Mg4Pb4S7Se in C2/m, substitutional silver impurity at the magnesium site (Ag_Mg) (next to 5 S and 1 Se), substitution level 1/8
functional: DFT-r2SCAN
length of lattice vector a: 26.49 angstrom
lattice parameter b: 3.967 angstrom
c lattice constant: 6.854 angstrom
average distance from the impurity site to the 6 nearest atoms: 2.782 angstrom
lattice volume change on a per-atom basis: 0.024 %

hexagonal WSi2 in P6222, S substituting for Si, 5.56% S
functional: DFT-r2SCAN
length of lattice vector a: 4.585 angstrom
c lattice constant: 6.650 angstrom
average distance from the impurity site to the 10 nearest atoms: 2.645 angstrom
lattice volume change on a per-atom basis: 0.855 %

LaYPd5Ga2 in P4/mmm, substitutional silicon impurity at the gallium site (Si_Ga), substitution level 1/8
functional: DFT-r2SCAN
length of lattice vector a: 4.252 angstrom
c lattice constant: 9.176 angstrom
average distance from the impurity site to the 5 nearest atoms: 2.398 angstrom
lattice volume change on a per-atom basis: -0.454 %

Cd8SeTe7 in R3m
functional: DFT-r2SCAN
length of lattice vector a: 4.602 angstrom
c lattice constant: 90.08 angstrom

Ru3CuAl6 in Amm2
functional: DFT-r2SCAN
length of lattice vector a: 4.341 angstrom
lattice parameter b: 4.342 angstrom
c lattice constant: 14.38 angstrom

Sr2Cu2CoO2S2 in I4/mmm
functional: DFT-PBEsol
length of lattice vector a: 3.791 angstrom
c lattice constant: 18.65 angstrom
mass density: 5.666 g cm⁻³
mean nearest-neighbour (NN) spacing: 2.258 angstrom
shortest interatomic distance d_min: 1.896 angstrom
expt.: a = 3.991, c = 17.716 Å (diffraction)

In5As3S3 in Pm, substitutional antimony impurity at the sulfur site (Sb_S) (2-fold site), substitution level 1/9
functional: DFT-r2SCAN
length of lattice vector a: 4.177 angstrom
lattice parameter b: 12.80 angstrom
c lattice constant: 6.031 angstrom
average distance from the impurity site to the 2 nearest atoms: 2.717 angstrom
lattice volume change on a per-atom basis: 2.385 %

TiNiCuZn in F-43m, Pt substituting for Cu, 1 in 8
functional: DFT-r2SCAN
length of lattice vector a: 5.895 angstrom
average distance from the impurity site to the 8 nearest atoms: 2.603 angstrom
lattice volume change on a per-atom basis: 0.983 %

Fe4GaAl3 in Pmmm, substitutional nickel impurity at the iron site (Ni_Fe) (next to 6 Al and 2 Ga), substitution level 1/16
functional: DFT-PBEsol
length of lattice vector a: 2.854 angstrom
lattice parameter b: 4.018 angstrom
c lattice constant: 8.043 angstrom
average distance from the impurity site to the 8 nearest atoms: 2.481 angstrom
lattice volume change on a per-atom basis: -0.079 %

VPd3 in Pm-3m, Sn substituting for Pd, 1 in 24
functional: DFT-r2SCAN
remark: not the ground state
length of lattice vector a: 3.901 angstrom
average distance from the impurity site to the 12 nearest atoms: 2.803 angstrom
lattice volume change on a per-atom basis: 1.442 %

LaCu2Zn4 in I4/mmm
functional: DFT-r2SCAN
length of lattice vector a: 6.645 angstrom
c lattice constant: 5.116 angstrom

MgLaAg2 in P63/mmc, substitutional gold impurity at the silver site (Au_Ag), substitution level 1/16
functional: DFT-r2SCAN
length of lattice vector a: 4.849 angstrom
c lattice constant: 9.421 angstrom
average distance from the impurity site to the 11 nearest atoms: 3.100 angstrom
lattice volume change on a per-atom basis: -0.168 %

FeSb4 in C2, substitutional cobalt impurity at the iron site (Co_Fe), substitution level 1/6
functional: DFT-r2SCAN
length of lattice vector a: 6.035 angstrom
lattice parameter b: 12.22 angstrom
c lattice constant: 6.572 angstrom
average distance from the impurity site to the 6 nearest atoms: 2.580 angstrom
lattice volume change on a per-atom basis: 0.316 %

ZnSe in R3m, substitutional silver impurity at the zinc site (Ag_Zn) (site 1 of 3), substitution level 1/12
functional: DFT-r2SCAN
length of lattice vector a: 4.002 angstrom
c lattice constant: 29.84 angstrom
average distance from the impurity site to the 4 nearest atoms: 2.575 angstrom
lattice volume change on a per-atom basis: 1.086 %

W3ReS4Se4 in Pmm2, P substituting for Se (site 2 of 2), 1 in 8
functional: r2SCAN+D3(BJ)
length of lattice vector a: 3.258 angstrom
lattice parameter b: 12.40 angstrom
c lattice constant: 5.590 angstrom
average distance from the impurity site to the 3 nearest atoms: 2.411 angstrom
lattice volume change on a per-atom basis: -2.160 %

YRh2NiB in P2/m, substitutional silver impurity at the nickel site (Ag_Ni), substitution level 1/6
functional: DFT-PBEsol
length of lattice vector a: 4.022 angstrom
lattice parameter b: 4.155 angstrom
c lattice constant: 4.157 angstrom
average distance from the impurity site to the 2 nearest atoms: 2.203 angstrom
lattice volume change on a per-atom basis: 1.830 %

RbH4VO2F4 in C2/c
functional: DFT-r2SCAN
length of lattice vector a: 11.95 angstrom
lattice parameter b: 6.289 angstrom
c lattice constant: 9.136 angstrom

YSi3 in I4/mmm
functional: DFT-r2SCAN
length of lattice vector a: 7.212 angstrom
c lattice constant: 10.85 angstrom

Zr2Pd9Ag in P4/mmm, Ni substituting for Pd (site 3 of 4), 1 in 18
functional: DFT-PBEsol
length of lattice vector a: 3.946 angstrom
c lattice constant: 11.81 angstrom
average distance from the impurity site to the 12 nearest atoms: 2.756 angstrom
lattice volume change on a per-atom basis: -0.983 %

1T-ZrTe2, substitutional platinum impurity at the zirconium site (Pt_Zr), substitution level 1/9
functional: rVV10
length of lattice vector a: 4.000 angstrom
c lattice constant: 6.749 angstrom
average distance from the impurity site to the 6 nearest atoms: 2.814 angstrom
lattice volume change on a per-atom basis: -0.586 %

Ca8Sb5Te in I-4, substitutional tin impurity at the antimony site (Sn_Sb) (site 1 of 2), substitution level 1/10
functional: DFT-r2SCAN
length of lattice vector a: 9.497 angstrom
c lattice constant: 9.472 angstrom
average distance from the impurity site to the 8 nearest atoms: 3.342 angstrom
lattice volume change on a per-atom basis: 0.387 %

PtAu3 in Pmm2, substitutional palladium impurity at the gold site (Pd_Au) (site 1 of 3), substitution level 1/24
functional: DFT-r2SCAN
length of lattice vector a: 2.854 angstrom
lattice parameter b: 4.811 angstrom
c lattice constant: 4.910 angstrom
average distance from the impurity site to the 12 nearest atoms: 2.860 angstrom
lattice volume change on a per-atom basis: -0.487 %

La3YO6 in P-6m2
functional: DFT-r2SCAN
length of lattice vector a: 6.253 angstrom
c lattice constant: 6.443 angstrom

CaSnO3 in R-3, substitutional molybdenum impurity at the calcium site (Mo_Ca), substitution level 1/8
functional: DFT-r2SCAN
length of lattice vector a: 5.523 angstrom
c lattice constant: 15.09 angstrom
average distance from the impurity site to the 6 nearest atoms: 2.185 angstrom
lattice volume change on a per-atom basis: -0.650 %

pyrite-type PdN2, substitutional titanium impurity at the palladium site (Ti_Pd), substitution level 1/16
functional: DFT-r2SCAN
length of lattice vector a: 4.971 angstrom
average distance from the impurity site to the 6 nearest atoms: 2.157 angstrom
lattice volume change on a per-atom basis: -2.910 %

In2Ga2PAs3 in P-4m2, substitutional cadmium impurity at the gallium site (Cd_Ga), substitution level 1/8
functional: DFT-r2SCAN
length of lattice vector a: 4.128 angstrom
c lattice constant: 11.82 angstrom
average distance from the impurity site to the 4 nearest atoms: 2.605 angstrom
lattice volume change on a per-atom basis: 1.148 %

Co2CuSi2 in P4/mbm, Sn substituting for Si, 1 in 12
functional: DFT-r2SCAN
length of lattice vector a: 6.616 angstrom
c lattice constant: 2.600 angstrom
average distance from the impurity site to the 11 nearest atoms: 2.565 angstrom
lattice volume change on a per-atom basis: 3.267 %

Sr2PdSn3 in Fmmm, substitutional platinum impurity at the palladium site (Pt_Pd), substitution level 1/4
functional: DFT-r2SCAN
length of lattice vector a: 9.391 angstrom
lattice parameter b: 9.438 angstrom
c lattice constant: 16.26 angstrom
average distance from the impurity site to the 3 nearest atoms: 2.605 angstrom
lattice volume change on a per-atom basis: -0.061 %

Ta3PbS6 in P63/mcm, substitutional antimony impurity at the tantalum site (Sb_Ta) (site 1 of 2), substitution level 1/12
functional: DFT-r2SCAN
length of lattice vector a: 5.867 angstrom
c lattice constant: 14.80 angstrom
average distance from the impurity site to the 6 nearest atoms: 2.723 angstrom
lattice volume change on a per-atom basis: 1.113 %

Pd5Au2Cu in I4/mmm, substitutional platinum impurity at the gold site (Pt_Au), with 25% platinum
functional: DFT-r2SCAN
length of lattice vector a: 5.505 angstrom
c lattice constant: 7.936 angstrom
average distance from the impurity site to the 12 nearest atoms: 2.756 angstrom
lattice volume change on a per-atom basis: -1.043 %

NbW2Mo in Fm-3m
functional: DFT-r2SCAN
length of lattice vector a: 6.383 angstrom

SnGe5 in P-3m1
functional: DFT-r2SCAN
length of lattice vector a: 4.107 angstrom
c lattice constant: 20.41 angstrom